Task: estimate the DFT-PBEsol result for LaAg3Ga (space group Cm).
Answer: electrical resistivity at 300 K 50.0 μΩ·cm

Q: What does DFT-r2SCAN give for K₄HClBr₂ (space group No. 10) ((001) in-plane biaxial strain of +2.25%)?
A: The lowest q = 0 optical phonon frequency ν_opt (minus sign if imaginary) is 45.95 1/cm, the ⟨ε∞⟩ is 2.411 and the n∞ (orientational average) is 1.553.

Q: What does DFT (LDA) give for HfZrNi₄ (space group No. 216)?
A: The density of states N(E) averaged over approximately EF ± 0.2 eV is 0.872 states/eV per atom.

Q: What does DFT-HSE06 give for In₄Sb₃P (space group No. 8) (uniaxial [001] strain of +1%)?
A: The mean atomic volume is 32.7 Å^3/atom.

Q: What does GLLB-SC give for YHTe₂ (space group No. 11)?
A: The theoretical band gap is 1.66 eV.

Task: estimate the r2SCAN-L result for Mg₄RhCu (space group No. 123).
Answer: density of states N(E) averaged over approximately EF ± 0.2 eV 0.290 states/eV per atom

Q: What does DFT-PBEsol give for Ag2AlBTe4 (space group I-4)?
A: The mean atomic volume is 26.6 Å^3/atom.

Task: estimate the PET-OMat-S (machine-learned potential) result for Ba₃P₂O₂Se₆ (space group No. 164) ((0001) biaxial strain, ε∥ = +1.5%, ε⊥ = 0).
Answer: elastic strain energy 1.967 meV atom⁻¹ and average in-plane stress (tensile positive) 0.696 GPa

Q: What does DFT-PBEsol give for YSc₂InN₄ (space group No. 139) (uniaxial [110] strain of -1%)?
A: The mean atomic volume is 12.3 Å^3/atom.

Task: estimate the DFT-r2SCAN result for Ba₂Mg₂Al₅Ga (space group No. 21).
Answer: average distance from Al to its 4 nearest neighbors 2.778 angstrom

Task: estimate the DFT (LDA) result for InAl₂P₂N (space group No. 119).
Answer: formation enthalpy -0.55 eV/atom

Q: What does HISS give for ζ′-Au₅Sn (uniaxial [0001] strain of -0.75%)?
A: The mean atomic volume is 18.3 Å^3/atom.
Experiment gives unstrained Au5Sn (R32) a volume of 17.88 Å³/atom (diffraction).

Task: estimate the DFT-r2SCAN result for galena (PbS) (space group No. 225) ((111) in-plane biaxial strain of -1%) (remark: without LO-TO splitting).
Answer: highest optical phonon frequency at Γ 57 1/cm
Experimentally, unstrained PbS (Fm-3m) has a highest zone-centre phonon of 65 cm⁻¹ (at 300 K).

Task: estimate the DFT-r2SCAN result for CsKRb₂Br₄F₄ (space group No. 38).
Answer: theoretical band gap 2.57 eV

Task: estimate the DFT-PBEsol result for In₂AlN₃ (space group No. 36).
Answer: mean atomic volume 13.5 Å^3/atom

Q: What does SG4 give for NbAu (space group No. 67)?
A: The formation enthalpy is -0.14 eV/atom.